First-principles data

Calculations on a P_O center (site 4 of 4) in orthorhombic Cu2InGaO4 (space group Imm2) (1 in 16) with DFT-r2SCAN yield a lattice parameter a of 3.174 Å, a b lattice parameter of 23.36 Å, a unit cell dimension c of 5.504 Å, a mean dopant–neighbour distance over the 4 closest atoms of 2.281 Å and a lattice volume change on a per-atom basis of 4.049 %.
Calculations on an Ag_Sn center in chalcopyrite cadmium tin phosphide (1 in 8) with DFT-r2SCAN yield a lattice parameter a of 5.917 Å, a unit cell dimension c of 11.54 Å, a mean dopant–neighbour distance over the 4 closest atoms of 2.452 Å and a lattice volume change on a per-atom basis of -1.017 %.
Calculations on a Si_Ge center in hexagonal La2Ni2GeAs (space group P-6m2) (1 in 4) with DFT-r2SCAN yield a lattice parameter a of 4.138 Å, a unit cell dimension c of 8.432 Å, a mean dopant–neighbour distance over the 3 closest atoms of 2.329 Å and a lattice volume change on a per-atom basis of -0.355 %.
Calculations on Cs2SiF6 (space group Fm-3m) with DFT-r2SCAN yield a lattice parameter a of 8.864 Å. In the lab, Cs2SiF6 (Fm-3m) shows a = 8.89 Å.
With DFT-HSE06, we obtain for monoclinic Rb4AuI2Cl (space group P2/m) a lattice parameter a of 8.786 Å, a b lattice parameter of 5.063 Å and a unit cell dimension c of 8.801 Å.
Calculations on a Ta_Rh center in L12 NbRh3 (16.7% Ta) with DFT-PBEsol yield a lattice parameter a of 3.896 Å, a mean dopant–neighbour distance over the 12 closest atoms of 2.755 Å and a lattice volume change on a per-atom basis of 3.969 %.
Calculations on cubic Co4InSe8 (space group F-43m) with DFT-r2SCAN yield a lattice parameter a of 10.23 Å.
With DFT-r2SCAN, we obtain for a Ca_Mg center in rhombohedral MgFeBi2O6 (space group R3) (1 in 4) a lattice parameter a of 5.604 Å, a unit cell dimension c of 13.97 Å, a mean dopant–neighbour distance over the 6 closest atoms of 2.255 Å and a lattice volume change on a per-atom basis of 3.619 %.
Calculations on Al substituting for Mg in MgCdSeTe (space group I212121) (25% Al) with DFT-r2SCAN yield a lattice parameter a of 6.351 Å, a b lattice parameter of 6.349 Å, a unit cell dimension c of 12.22 Å, a mean dopant–neighbour distance over the 4 closest atoms of 2.540 Å and a lattice volume change on a per-atom basis of -0.216 %.
Calculations on monoclinic Hf3Cu2Zn9 (space group C2/m) with DFT-r2SCAN yield a lattice parameter a of 12.25 Å, a b lattice parameter of 8.892 Å and a unit cell dimension c of 4.132 Å.
Calculations on Pt substituting for Zr in Ruddlesden-Popper Ba2ZrO4 (space group I4/mmm) (1 in 5) with DFT-r2SCAN yield a lattice parameter a of 4.158 Å, a unit cell dimension c of 13.46 Å, a mean dopant–neighbour distance over the 6 closest atoms of 2.049 Å and a lattice volume change on a per-atom basis of -1.933 %.
Calculations on a Sn_As center (site 2 of 3) in orthorhombic Ga7P3As3Sb (space group Imm2) (1 in 6) with DFT-r2SCAN yield a lattice parameter a of 3.987 Å, a b lattice parameter of 3.985 Å, a unit cell dimension c of 40.27 Å, a mean dopant–neighbour distance over the 4 closest atoms of 2.584 Å and a lattice volume change on a per-atom basis of 1.864 %.
With DFT-r2SCAN, we obtain for a Mg_Ti center (site 2 of 4) in monoclinic Ti5NbC3 (space group C2/m) (1 in 20) a lattice parameter a of 9.558 Å, a b lattice parameter of 7.096 Å, a unit cell dimension c of 7.853 Å, a mean dopant–neighbour distance over the 3 closest atoms of 2.205 Å and a lattice volume change on a per-atom basis of 0.465 %.
With DFT-r2SCAN, we obtain for monoclinic CsTaI6 (space group C2/c) a lattice parameter a of 13.86 Å, a b lattice parameter of 7.277 Å and a unit cell dimension c of 14.06 Å.
Calculations on trigonal LuCuZnAs2 (space group P3m1) with DFT-r2SCAN yield a lattice parameter a of 4.053 Å and a unit cell dimension c of 6.645 Å.
Calculations on a Zr_Co center in cubic Fe2CoGe (space group F-43m) (1 in 8) with DFT-r2SCAN yield a lattice parameter a of 5.773 Å, a mean dopant–neighbour distance over the 8 closest atoms of 2.646 Å and a lattice volume change on a per-atom basis of 4.479 %.
With DFT-r2SCAN, we obtain for Cd substituting for Zn in FeZn2Al6 (space group P31m) (1 in 12) a lattice parameter a of 7.111 Å, a unit cell dimension c of 3.032 Å, a mean dopant–neighbour distance over the 11 closest atoms of 2.824 Å and a lattice volume change on a per-atom basis of 1.119 %.
Calculations on La substituting for Y in YScCu2O2Se2 (space group P4mm) (1 in 4) with DFT-r2SCAN yield a lattice parameter a of 3.803 Å, a unit cell dimension c of 8.757 Å, a mean dopant–neighbour distance over the 4 closest atoms of 2.391 Å and a lattice volume change on a per-atom basis of 1.597 %.
Calculations on tetragonal Rb3O4F (space group I4/mmm) with DFT-r2SCAN yield a lattice parameter a of 4.055 Å, a unit cell dimension c of 19.69 Å, a density of 3.482 g/cc, an average nearest-neighbor distance ⟨dNN⟩ of 2.038 Å and a minimum interatomic distance of 1.330 Å.
Calculations on a (110) surface slab of La3CuO6 (about 10 Å thick (on the ordered crystal's own axes)) with DFT-PBEsol yield a lattice parameter a of 6.784 Å, a b lattice parameter of 6.823 Å, an average nearest-neighbor distance ⟨dNN⟩ of 2.071 Å and a vertical height h between the lowest and highest atoms of 8.125 Å.
With DFT-r2SCAN, we obtain for a Pb_Sc center (next to 5 Bi and 1 Sb) in monoclinic Sc4SbBi3 (space group P2/c) (12.5% Pb) a lattice parameter a of 7.421 Å, a b lattice parameter of 8.598 Å, a unit cell dimension c of 7.418 Å, a mean dopant–neighbour distance over the 6 closest atoms of 3.140 Å and a lattice volume change on a per-atom basis of 4.337 %.
Calculations on a Cd_Sn center in tetragonal Ag6SnSb (space group P4/mmm) (1 in 4) with DFT-r2SCAN yield a lattice parameter a of 4.215 Å, a unit cell dimension c of 8.541 Å, a mean dopant–neighbour distance over the 12 closest atoms of 2.956 Å and a lattice volume change on a per-atom basis of -0.762 %.
Calculations on Cl substituting for S in Cu2HgSnS2Se2 (space group C2) (1 in 8) with DFT-r2SCAN yield a lattice parameter a of 12.77 Å, a b lattice parameter of 5.712 Å, a unit cell dimension c of 5.739 Å, a mean dopant–neighbour distance over the 4 closest atoms of 2.683 Å and a lattice volume change on a per-atom basis of 1.376 %.
Calculations on monoclinic VSi2O6 (space group C2/c) with DFT-r2SCAN yield a lattice parameter a of 9.466 Å, a b lattice parameter of 8.678 Å, a unit cell dimension c of 5.300 Å, a density of 3.298 g/cc, an average nearest-neighbor distance ⟨dNN⟩ of 1.641 Å and an angle β between the conventional lattice vectors a and c of 110.0 degrees.
With rVV10, we obtain for an As_Te center (site 1 of 4) in trigonal TaMoSe2Te2 (space group P3m1) (1 in 12) a lattice parameter a of 3.541 Å, a unit cell dimension c of 26.95 Å, a mean dopant–neighbour distance over the 3 closest atoms of 2.596 Å and a lattice volume change on a per-atom basis of -1.183 %.
With DFT-r2SCAN, we obtain for orthorhombic GaTaO4 (gallium tantalate) (space group Pna21) a lattice parameter a of 5.578 Å, a b lattice parameter of 9.272 Å, a unit cell dimension c of 4.971 Å, a density of 8.130 g/cc, an average nearest-neighbor distance ⟨dNN⟩ of 1.919 Å and a minimum interatomic distance of 1.900 Å.
Calculations on orthorhombic ordered Sn0.25Ge0.75 (space group Pmm2) with DFT-r2SCAN yield a lattice parameter a of 4.153 Å, a b lattice parameter of 6.854 Å, a unit cell dimension c of 7.236 Å, a density of 5.427 g/cc, an average nearest-neighbor distance ⟨dNN⟩ of 2.508 Å and a shortest distance between non-H atoms of 2.457 Å.
With DFT-r2SCAN, we obtain for tetragonal AuCu2 (space group I41/amd) a lattice parameter a of 3.763 Å, a unit cell dimension c of 23.00 Å, a density of 13.22 g/cc, an average nearest-neighbor distance ⟨dNN⟩ of 2.629 Å and a minimum interatomic distance of 2.620 Å.
With DFT-HSE06, we obtain for a S_Cl center (site 2 of 2) in orthorhombic ordered CsCl0.75Br0.25 (space group Cmmm) (1 in 12) a lattice parameter a of 10.07 Å, a b lattice parameter of 14.26 Å, a unit cell dimension c of 5.055 Å, a mean dopant–neighbour distance over the 6 closest atoms of 3.619 Å and a lattice volume change on a per-atom basis of 0.491 %.
With DFT-r2SCAN, we obtain for a Ge_Ru center in hexagonal Ru2B3 (space group P63/mmc) (1 in 16) a lattice parameter a of 2.916 Å, a unit cell dimension c of 12.79 Å, a mean dopant–neighbour distance over the 7 closest atoms of 2.247 Å and a lattice volume change on a per-atom basis of 0.673 %.
Calculations on a Fe_Pt center in L12 PtNi3 (space group Pm-3m) (1 in 8) with DFT-r2SCAN yield a lattice parameter a of 3.613 Å, a mean dopant–neighbour distance over the 12 closest atoms of 2.515 Å and a lattice volume change on a per-atom basis of -0.839 %.
With HSE06+D3, we obtain for gamma-GaSe (space group R3m) a lattice parameter a of 3.763 Å and a unit cell dimension c of 24.68 Å. In experiments on it, a = 3.747, c = 23.91 Å (γ).